* Sr3CuFe2O6 (P4/mmm): DFT-PBEsol net magnetization 0.53 Bohr magnetons per atom
* Hf3SnSe2S6, sheet, +3% biaxial strain in its plane: r2SCAN+rVV10 ΔE vs. the undeformed cell 19.46 meV per atom, mean in-plane 2D stress (positive = tensile) 2.510 N/m
* InGaSe2 (R3m): PET-MAD-S 1.6+D3(BJ) (machine-learned potential) volume 26.7 Å³ per atom
* rock-salt LiF: GW (G0W0 from PBE) calculated E_g 13.58 eV; vs expt.: band gap = 13.6 eV (direct)
* GaBN2 (Pmm2), external pressure of 3 GPa: rev-vdW-DF2 volume 10.6 Å³ per atom
* In3GaP2As2 (Pm): DFT-PBE formation energy from the elements -0.25 eV atom⁻¹
* CoNiCu (C2), -4.5% biaxial strain in the (010) plane, other dimensions held: DFT-PBEsol ⟨d_NN⟩ 2.360 Å, shortest Co–neighbor distance in the first coordination shell 2.345 Å, largest Co–ligand distance in the first coordination shell 2.504 Å
* InSc3O6 (Cm), biaxial ε_∥ = +1.2%, (010) plane: DFT-PBEsol orientationally averaged effective hole mass (harmonic average) 2.671 m0, ΔE vs. the undeformed cell 3.180 meV per atom, average of the two in-plane principal stresses (tension taken as positive) 3.432 GPa
* ZrSiO4 (Cmmm): PET-MAD-S 1.6 (machine-learned potential) (remark: without LO-TO splitting) highest-frequency Γ mode without LO–TO splitting 862 cm-1; vs expt.: ZrSiO4 (zircon, tetragonal, I41/amd): highest zone-centre phonon = 1008 cm⁻¹ (Raman spectroscopy)
* RbLiAu2 (P4/mmm), at 4 GPa: BLYP volume 22.6 Å³ per atom
* NaFeO2 (C2/m): DFT-PBEsol largest on-site spin moment 3.630 Bohr magnetons; vs expt.: NaFeO2 (β, Pna21): ordered moment = 4.2 μB (for Fe, 290 K)
* Cu2AlGaS4 (I-4), biaxial ε_∥ = -3%, (001) plane: DFT-PBE (remark: doubtful) average ε_∞ 7.655, directionally averaged long-wavelength refractive index 2.767
* CdInAlO4 (R3m), -1.5% uniaxial strain along [0001], other dimensions held: DFT-PBEsol lowest zone-center optical phonon frequency (negative if imaginary) 67.23 cm-1
* Al4PAs2Sb (Pm): DFT-HSE06 calculated E_g 1.39 eV
* cubic BN, biaxial ε_∥ = -0.8%, (001) plane: MACE-MPA-0+D3(BJ) (machine-learned potential) volume 5.8 Å³ per atom; vs expt.: unstrained BN (F-43m): volume = 5.91 Å³/atom (diffraction)
* LiBPbO4 (I-4), lattice parameters set to LiBGeO4 values: DFT-r2SCAN ⟨d_NN⟩ 1.580 Å, average distance from the Pb site to its 4 nearest neighbors 2.036 Å
* CsCl-type CoAl, +1.5% [001] uniaxial strain: MEAM (force field) (remark: without LO-TO splitting) highest-frequency Γ mode without LO–TO splitting 303 cm-1
* Cr4MnFeB4 (P4/m), +1.5% [001] uniaxial strain: WC average DOS within approximately ±0.2 eV of the Fermi level 0.785 states/eV per atom, DOS spin polarization near E_F 7.73 %, largest on-site spin moment 1.426 Bohr magnetons
* Ge3Si2C (Imm2), at 5 GPa: DFT-PBE average DOS within approximately ±0.2 eV of the Fermi level 0.086 states/eV per atom
* SnSSe (P-6m2), on the lattice of WSSe: PBE+D3(BJ) bulk elastic modulus 72 GPa
* Sr2ZrTiO6 (Amm2): MACE-MPA-0 (machine-learned potential) (remark: without LO-TO splitting) highest-frequency Γ mode without LO–TO splitting 769 cm-1
* Sn3SiO8 (R-3): MACE-MPA-0 (machine-learned potential) lowest zone-center optical phonon frequency (negative if imaginary) 88.64 cm-1
* NiAl2 (Immm), biaxial ε_∥ = -0.8%, (001) plane: DFT-PBE lowest zone-center optical phonon frequency (negative if imaginary) 198.1 cm-1
* InVC2 (P3m1), P3m1 order with 50% unlike pairs: SevenNet-l3i5 (machine-learned potential) volume 13.9 Å³ per atom